Within rev-vdW-DF2, PbSnCO in #160 is found to have a density of 7.660 g/cm³, a mean nearest-neighbour (NN) spacing of 2.228 Å, an a of 3.667 Å, a cell length c of 19.77 Å and an avg. NN distance at the O site (4 neighbors) of 2.333 Å.

Within PBE, InGa2AlSb4 in #1 (P1 configuration, 60% heteroatomic pairs) is found to have a density of 5.036 g/cm³, a mean nearest-neighbour (NN) spacing of 2.713 Å, an a of 7.735 Å, a cell parameter along the b axis of 8.955 Å and a cell length c of 8.956 Å.

WSSe in #156 was studied in PBE+D3(BJ), where its density equals 8.778 g/cm³, its mean nearest-neighbour (NN) spacing equals 2.462 Å, its a equals 3.215 Å, its cell length c equals 24.92 Å and its avg. NN distance at the W site (6 neighbors) equals 2.472 Å.

Within PBEsol, TaNbSe5 in I4mm is found to have a density of 4.077 g/cm³, a mean nearest-neighbour (NN) spacing of 2.426 Å, an a of 6.765 Å, a cell length c of 11.90 Å and an avg. NN distance at the Se site (2 neighbors) of 2.448 Å.

Within PBEsol, VTa2NbSe8 in #47 is found to have a density of 7.141 g/cm³, a mean nearest-neighbour (NN) spacing of 2.500 Å, an a of 3.406 Å, a cell parameter along the b axis of 8.784 Å, a cell length c of 8.840 Å and an avg. NN distance at the Se site (3 neighbors) of 2.525 Å.

Within r²SCAN+rVV10, ZrMoSe3Te in #156 is found to have a density of 6.327 g/cm³, a mean nearest-neighbour (NN) spacing of 2.653 Å, an a of 3.522 Å, a cell length c of 13.48 Å and an avg. NN distance at the Zr site (6 neighbors) of 2.768 Å.

Within PBE, InAgO in C2/m is found to have a density of 6.453 g/cm³, a mean nearest-neighbour (NN) spacing of 2.179 Å, an a of 6.457 Å, a cell parameter along the b axis of 7.285 Å, a cell length c of 10.46 Å and an angle β between the conventional lattice vectors a and c of 92.34 deg.

Within PBE, Sn7C in #215 (under biaxial strain of -4.5% in the (001) plane) is found to have a density of 5.867 g/cm³, a mean nearest-neighbour (NN) spacing of 2.502 Å, a shortest bond length from C to its first coordination sphere of 2.293 Å, a longest center-to-vertex distance in the C coordination polyhedron of 2.293 Å and a relative change in the (001) interplanar spacing of 6.151 %.

Within PBEsol, KBiZr2O6 in P4/mmm is found to have a density of 6.279 g/cm³, a mean nearest-neighbour (NN) spacing of 2.217 Å, an a of 4.107 Å, a cell length c of 8.254 Å and an avg. NN distance at the Bi site (12 neighbors) of 2.781 Å.

tellurium-I was studied in PBE+D3(BJ), where its density equals 6.606 g/cm³, its mean nearest-neighbour (NN) spacing equals 2.916 Å, its a equals 4.315 Å, its cell length c equals 5.967 Å and its avg. NN distance at the Te site (2 neighbors) equals 2.916 Å. Experiment gives it a density of 6.235 g/cm³ (hexagonal A8, X-ray) and a = 4.45, c = 5.9 Å (hexagonal).

hcp calcium (input structure: Cmcm, No. 63) was studied in PBEsol, where its density equals 1.632 g/cm³, its mean nearest-neighbour (NN) spacing equals 3.846 Å, its a equals 3.846 Å, its cell length c equals 6.367 Å and its minimum distance from Ca to any other atom equals 3.846 Å. Experimentally, it has a = 3.98, c = 6.52 Å (β, hcp). Experimentally, Ca (α fcc, Fm-3m) has a density of 1550 kg/m³ (298 K).

Within PBEsol, MnFePt6 in #123 is found to have a density of 18.42 g/cm³, a mean nearest-neighbour (NN) spacing of 2.723 Å, an a of 3.863 Å, a cell length c of 7.742 Å and an avg. NN distance at the Pt site (12 neighbors) of 2.733 Å.

Ca2Si2AsP2Cl3 in #8 was studied in PBEsol, where its density equals 2.632 g/cm³, its mean nearest-neighbour (NN) spacing equals 2.397 Å, its a equals 18.38 Å, its cell parameter along the b axis equals 3.980 Å, its cell length c equals 6.639 Å and its angle β between the conventional lattice vectors a and c equals 99.50 deg.

Within PBEsol, BaAg2Pb in #166 is found to have a density of 8.077 g/cm³, a mean nearest-neighbour (NN) spacing of 3.011 Å, an a of 4.912 Å, a cell length c of 16.54 Å and an avg. NN distance at the Pb site (6 neighbors) of 2.898 Å.

Within PBEsol, In2GaP3 in #119 is found to have a density of 4.612 g/cm³, a mean nearest-neighbour (NN) spacing of 2.460 Å, an a of 4.046 Å, a cell length c of 17.26 Å and an avg. NN distance at the P site (4 neighbors) of 2.484 Å.

Within PBE, LiCdC12 in P6/mmm (remark: doubtful) is found to have a density of 2.256 g/cm³, a cell length c of 12.14 Å and an avg. NN distance at the Cd site (12 neighbors) of 4.349 Å.

PtSSe in #2 (P-1 configuration, 54% heteroatomic pairs) was studied in PBE+D3(BJ), where its density equals 9.068 g/cm³, its mean nearest-neighbour (NN) spacing equals 2.434 Å, its a equals 6.032 Å, its cell parameter along the b axis equals 6.052 Å and its cell length c equals 7.341 Å.

Within PBE, Hf5SiN8 in #82 is found to have a density of 9.325 g/cm³, a mean nearest-neighbour (NN) spacing of 1.931 Å, an a of 7.435 Å, a cell length c of 6.653 Å and an avg. NN distance at the Hf site (4 neighbors) of 2.105 Å.

Within PBEsol, MgCu7O8 in #6 is found to have a density of 5.548 g/cm³, a mean nearest-neighbour (NN) spacing of 1.926 Å, an a of 5.447 Å, a cell parameter along the b axis of 3.187 Å, a cell length c of 10.46 Å and an angle β between the conventional lattice vectors a and c of 100.2 deg.

CuAl2-type Ta2Ni in I4/mcm was studied in r2SCAN, where its density equals 15.03 g/cm³, its mean nearest-neighbour (NN) spacing equals 2.558 Å, its a equals 6.196 Å, its cell length c equals 4.841 Å and its avg. NN distance at the Ta site (15 neighbors) equals 2.984 Å. Experimentally, it has a = 6.197, c = 4.86 Å (diffraction).

Ca4SbBiO in #107 was studied in PBE, where its density equals 4.532 g/cm³, its mean nearest-neighbour (NN) spacing equals 2.730 Å, its a equals 4.723 Å, its cell length c equals 16.66 Å and its avg. NN distance at the Sb site (9 neighbors) equals 3.297 Å.

Within r2SCAN, Hf2ZrSiO8 in #119 is found to have a density of 6.987 g/cm³, a mean nearest-neighbour (NN) spacing of 1.839 Å, an a of 6.692 Å, a cell length c of 6.414 Å and an avg. NN distance at the Zr site (4 neighbors) of 1.930 Å.

PbVCSn in #25 was studied in PBE, where its density equals 7.039 g/cm³, its mean nearest-neighbour (NN) spacing equals 2.253 Å, its a equals 3.185 Å, its cell parameter along the b axis equals 3.349 Å, its cell length c equals 8.602 Å and its avg. NN distance at the Pb site (2 neighbors) equals 2.973 Å.

Within PBE, gallium(II) sulfide (GaS) in #225 is found to have a density of 4.620 g/cm³, a mean nearest-neighbour (NN) spacing of 2.635 Å, an a of 5.270 Å and an avg. NN distance at the S site (6 neighbors) of 2.635 Å. Experiment gives GaS (P63/mmc) a density of 3.86 g/cm³ (298 K).

SnSi9 in R3m was studied in PBE, where its density equals 2.833 g/cm³, its mean nearest-neighbour (NN) spacing equals 2.384 Å, its a equals 3.943 Å, its cell length c equals 48.52 Å and its avg. NN distance at the Sn site (4 neighbors) equals 2.539 Å.

Ag4GeSe2S2 in #113 was studied in PBEsol, where its density equals 6.383 g/cm³, its mean nearest-neighbour (NN) spacing equals 2.437 Å, its a equals 6.137 Å, its cell length c equals 10.03 Å and its avg. NN distance at the Ge site (4 neighbors) equals 2.330 Å.

MnCrGa2 in #225 was studied in LDA, where its density equals 8.287 g/cm³, its mean nearest-neighbour (NN) spacing equals 2.522 Å, its a equals 5.823 Å and its avg. NN distance at the Cr site (8 neighbors) equals 2.522 Å.

TiWAl4 in #22 was studied in PBE, where its density equals 5.881 g/cm³, its mean nearest-neighbour (NN) spacing equals 2.687 Å, its a equals 5.020 Å, its cell parameter along the b axis equals 8.389 Å, its cell length c equals 9.107 Å and its avg. NN distance at the W site (10 neighbors) equals 2.782 Å.

TaHf5CN5 in P3m1 was studied in r2SCAN, where its density equals 13.82 g/cm³, its mean nearest-neighbour (NN) spacing equals 2.248 Å, its a equals 3.208 Å, its cell length c equals 15.59 Å and its avg. NN distance at the Hf site (6 neighbors) equals 2.268 Å.

bixbyite In2O3 in Ia-3 (-2% biaxial strain in the (001) plane) was studied in r2SCAN, where its density equals 7.140 g/cm³, its mean nearest-neighbour (NN) spacing equals 2.128 Å, its shortest bond length from In to its first coordination sphere equals 2.121 Å, its longest center-to-vertex distance in the In coordination polyhedron equals 2.229 Å and its relative change in the (001) interplanar spacing equals 1.973 %. As measured, unstrained In2O3 (D5_3, Ia-3) has a density of 7.179 g/cm³.

SmNiFeGa2 in #119 was studied in PBEsol (remark: not the ground state), where its density equals 8.122 g/cm³, its mean nearest-neighbour (NN) spacing equals 2.518 Å, its a equals 3.973 Å, its cell length c equals 10.47 Å and its avg. NN distance at the Ga site (4 neighbors) equals 2.371 Å.

Within PBEsol, BeHgF3 in Pm-3m is found to have a density of 8.395 g/cm³, a mean nearest-neighbour (NN) spacing of 2.030 Å, an a of 3.750 Å and an avg. NN distance at the Be site (6 neighbors) of 1.875 Å.